With PBE, we obtain for monoclinic ordered KSn1.25Si1.75P3 in #6 a calculated density of 3.024 g/cm^3, an average nearest-neighbor distance of 2.488 Å, a lattice parameter a of 9.926 Å, a unit-cell parameter b of 3.730 Å, a cell length c of 19.55 Å and a conventional unit cell angle β of 90.02 degrees.
Calculations on AgSe3 in Im-3m with PBE yield a calculated density of 6.614 g/cm^3, an average nearest-neighbor distance of 2.787 Å, a lattice parameter a of 5.573 Å and a Se–neighbour distance averaged over the 6 closest atoms of 2.787 Å.
Calculations on orthorhombic CdGeLi2S4 in #31 with PBEsol yield a calculated density of 3.248 g/cm^3, an average nearest-neighbor distance of 2.297 Å, a lattice parameter a of 7.711 Å, a unit-cell parameter b of 6.817 Å, a cell length c of 6.364 Å and a Ge–neighbour distance averaged over the 4 closest atoms of 2.225 Å. Experiment gives CdGeLi2S4 (Pmn21) a = 7.737, b = 6.85, c = 6.369 Å (single crystal, 295 K, single-crystal X-ray diffraction, on the paper's own axes).
With PBEsol, we obtain for monoclinic GeO7Sc2Si in #8 a calculated density of 3.824 g/cm^3, an average nearest-neighbor distance of 1.753 Å, a lattice parameter a of 6.478 Å, a unit-cell parameter b of 8.613 Å, a cell length c of 4.823 Å and a conventional unit cell angle β of 102.4 degrees.
With PBEsol, we obtain for monoclinic ordered Al0.5Ga0.5VSe4 in #5 a calculated density of 4.568 g/cm^3, an average nearest-neighbor distance of 2.300 Å, a lattice parameter a of 7.709 Å, a unit-cell parameter b of 10.15 Å, a cell length c of 7.711 Å and a conventional unit cell angle β of 90.02 degrees.
With PBEsol, we obtain for monoclinic Ag3AuLa3Sn4 in #8 a calculated density of 8.758 g/cm^3, an average nearest-neighbor distance of 2.892 Å, a lattice parameter a of 17.18 Å, a unit-cell parameter b of 4.686 Å, a cell length c of 7.352 Å and a conventional unit cell angle β of 115.2 degrees.
With PBEsol, we obtain for AuCo3Sn4 in P2/m a calculated density of 9.930 g/cm^3, an average nearest-neighbor distance of 2.544 Å, a lattice parameter a of 5.225 Å, a unit-cell parameter b of 3.910 Å, a cell length c of 6.948 Å and a conventional unit cell angle β of 90.92 degrees.
Calculations on monoclinic ordered AlP0.75Sb0.25 in #8 with r2SCAN yield a calculated density of 2.973 g/cm^3, an average nearest-neighbor distance of 2.400 Å and a Sb–neighbour distance averaged over the 4 closest atoms of 2.581 Å.
With r2SCAN, we obtain for HfTi2ZrO8 in P422 a calculated density of 6.539 g/cm^3, an average nearest-neighbor distance of 1.922 Å, a lattice parameter a of 5.069 Å, a cell length c of 4.876 Å, a Hf–neighbour distance averaged over the 4 closest atoms of 2.181 Å and a Ti–neighbour distance averaged over the 4 closest atoms of 1.868 Å.
With PBEsol, we obtain for C15 LaPt2 in Fd-3m a calculated density of 15.08 g/cm^3, an average nearest-neighbor distance of 2.899 Å, a lattice parameter a of 7.753 Å and a Pt–neighbour distance averaged over the 6 closest atoms of 2.741 Å. Experimentally, it has a = 7.755 Å (diffraction).
Calculations on monoclinic HfPt2S8Sn in #12 with PBE+D3(BJ) yield a calculated density of 6.480 g/cm^3, an average nearest-neighbor distance of 2.433 Å, a lattice parameter a of 10.95 Å, a unit-cell parameter b of 7.238 Å, a cell length c of 8.191 Å and a conventional unit cell angle β of 131.8 degrees.
With LDA, we obtain for Mg2SiGeN4 in Pc a calculated density of 3.889 g/cm^3, an average nearest-neighbor distance of 1.832 Å, a lattice parameter a of 5.049 Å, a unit-cell parameter b of 5.352 Å, a cell length c of 8.212 Å and a conventional unit cell angle β of 127.8 degrees.
Calculations on cubic AgCl6CsRbSb in #216 with PBEsol yield a calculated density of 3.752 g/cm^3, an average nearest-neighbor distance of 2.852 Å, a lattice parameter a of 10.54 Å, a Cs–neighbour distance averaged over the 12 closest atoms of 3.725 Å and a Rb–neighbour distance averaged over the 12 closest atoms of 3.725 Å.
Calculations on Se in Pm-3m with PBEsol yield a calculated density of 6.061 g/cm^3, an average nearest-neighbor distance of 2.786 Å and a Se–neighbour distance averaged over the 6 closest atoms of 2.787 Å. Measurements on Se (α, blue, hexagonal, P3121) find a density of 4.79 g/cm³ (293 K).
Calculations on orthorhombic strontium zirconium oxide in #74 with PBEsol yield a calculated density of 5.497 g/cm^3, an average nearest-neighbor distance of 2.167 Å, a lattice parameter a of 5.796 Å, a unit-cell parameter b of 8.135 Å, a cell length c of 5.814 Å and a Zr–neighbour distance averaged over the 6 closest atoms of 2.090 Å. Measurements on SrZrO3 (Pnma) find a density of 5.48 g/cm³.
With PBEsol, we obtain for monoclinic ordered Cd0.5Hg0.5S in #8 a calculated density of 6.228 g/cm^3, an average nearest-neighbor distance of 2.530 Å, a lattice parameter a of 7.178 Å, a unit-cell parameter b of 12.44 Å, a cell length c of 6.759 Å and a conventional unit cell angle β of 90.00 degrees.
With PBEsol, we obtain for In2AlGaO6 in R3 a calculated density of 6.587 g/cm^3, an average nearest-neighbor distance of 1.958 Å, a lattice parameter a of 5.209 Å, a cell length c of 13.59 Å, a Ga–neighbour distance averaged over the 6 closest atoms of 2.021 Å and an Al–neighbour distance averaged over the 6 closest atoms of 1.943 Å.
With PBE, we obtain for orthorhombic ordered Sn0.5Si0.5O2 in #71 a calculated density of 5.649 g/cm^3, an average nearest-neighbor distance of 1.851 Å, a lattice parameter a of 6.459 Å, a unit-cell parameter b of 6.489 Å, a cell length c of 11.83 Å and a Si–neighbour distance averaged over the 6 closest atoms of 1.862 Å.
With PBE+D3(BJ), we obtain for demicheleite-(Cl) (bismuth sulfide chloride) in #62 a calculated density of 6.054 g/cm^3, an average nearest-neighbor distance of 2.730 Å, a lattice parameter a of 7.779 Å, a unit-cell parameter b of 3.987 Å, a cell length c of 9.780 Å and a Cl–neighbour distance averaged over the 2 closest atoms of 2.920 Å. Experimentally, it has a density of 6.04 g/cm³ (298 K, X-ray) and a = 7.75, b = 3.994, c = 9.976 Å (powder X-ray diffraction, on the paper's own axes).
Calculations on Al5Cu2Ni3 in C2/m with PBE yield a calculated density of 5.443 g/cm^3, an average nearest-neighbor distance of 2.433 Å, a lattice parameter a of 11.92 Å, a unit-cell parameter b of 4.013 Å, a cell length c of 6.649 Å and a conventional unit cell angle β of 122.8 degrees.
Calculations on monoclinic ordered Ta0.5Nb1.5PN in #6 with r2SCAN yield a calculated density of 8.431 g/cm^3, an average nearest-neighbor distance of 2.199 Å, a lattice parameter a of 5.243 Å, a unit-cell parameter b of 3.171 Å, a cell length c of 6.512 Å and a conventional unit cell angle β of 90.01 degrees.
With PBEsol, we obtain for orthorhombic La3Rh3SbSn2 in #38 a calculated density of 9.005 g/cm^3, an average nearest-neighbor distance of 2.884 Å, a lattice parameter a of 4.147 Å, a unit-cell parameter b of 12.91 Å, a cell length c of 7.473 Å and a Sn–neighbour distance averaged over the 12 closest atoms of 3.156 Å.
Calculations on monoclinic ordered GeS0.5Te0.5 in #11 with rVV10 yield a calculated density of 4.862 g/cm^3, an average nearest-neighbor distance of 2.585 Å, a lattice parameter a of 4.502 Å, a unit-cell parameter b of 4.031 Å, a cell length c of 11.67 Å and a conventional unit cell angle β of 100.4 degrees.
With PBEsol, we obtain for orthorhombic GaSSeTl in #69 a calculated density of 6.625 g/cm^3, an average nearest-neighbor distance of 2.550 Å, a lattice parameter a of 6.289 Å, a unit-cell parameter b of 10.94 Å and a cell length c of 11.22 Å.
Calculations on In3Al2P3As2 in Cm with PBE yield a calculated density of 4.234 g/cm^3, an average nearest-neighbor distance of 2.462 Å, a lattice parameter a of 13.73 Å, a unit-cell parameter b of 4.141 Å, a cell length c of 10.17 Å and a conventional unit cell angle β of 119.6 degrees.
With PBEsol, we obtain for HfZrTi2Ge4Si4 in C2 a calculated density of 6.745 g/cm^3, an average nearest-neighbor distance of 2.625 Å, a lattice parameter a of 8.840 Å, a unit-cell parameter b of 8.557 Å, a cell length c of 5.001 Å and a conventional unit cell angle β of 90.06 degrees.
Calculations on cubic ordered K0.5Na0.5Ta0.5Nb0.5O3 in #216 with PBE yield a calculated density of 5.593 g/cm^3, an average nearest-neighbor distance of 2.166 Å, a lattice parameter a of 8.005 Å, a K–neighbour distance averaged over the 12 closest atoms of 2.830 Å and a Na–neighbour distance averaged over the 12 closest atoms of 2.830 Å.
With PBE, we obtain for tetragonal CGeSi2 in #115 a calculated density of 3.827 g/cm^3, an average nearest-neighbor distance of 2.078 Å, a Ge–neighbour distance averaged over the 4 closest atoms of 2.330 Å and a C–neighbour distance averaged over the 4 closest atoms of 1.994 Å.
Calculations on orthorhombic ordered NbPSe0.5S0.5 in #44 with PBEsol yield a calculated density of 6.036 g/cm^3, an average nearest-neighbor distance of 2.484 Å, a Se–neighbour distance averaged over the 4 closest atoms of 2.648 Å and a S–neighbour distance averaged over the 4 closest atoms of 2.641 Å.
With PBEsol, we obtain for AlGa3N2As2 in Fmm2 a calculated density of 5.299 g/cm^3, an average nearest-neighbor distance of 2.100 Å, a lattice parameter a of 7.129 Å, a unit-cell parameter b of 7.183 Å, a cell length c of 10.13 Å and a Ga–neighbour distance averaged over the 2 closest atoms of 2.069 Å.
With PBEsol, we obtain for trigonal C5Ge18Sn in #157 a calculated density of 5.622 g/cm^3, an average nearest-neighbor distance of 2.181 Å, a lattice parameter a of 6.426 Å, a cell length c of 12.27 Å, a Sn–neighbour distance averaged over the 4 closest atoms of 2.594 Å and a C–neighbour distance averaged over the 4 closest atoms of 2.127 Å.
With PBE, we obtain for trigonal Nb2O9Sr3Zr in #164 a calculated density of 5.503 g/cm^3, an average nearest-neighbor distance of 2.205 Å, a lattice parameter a of 5.797 Å, a cell length c of 7.090 Å, a Nb–neighbour distance averaged over the 6 closest atoms of 2.028 Å and a Zr–neighbour distance averaged over the 6 closest atoms of 2.091 Å.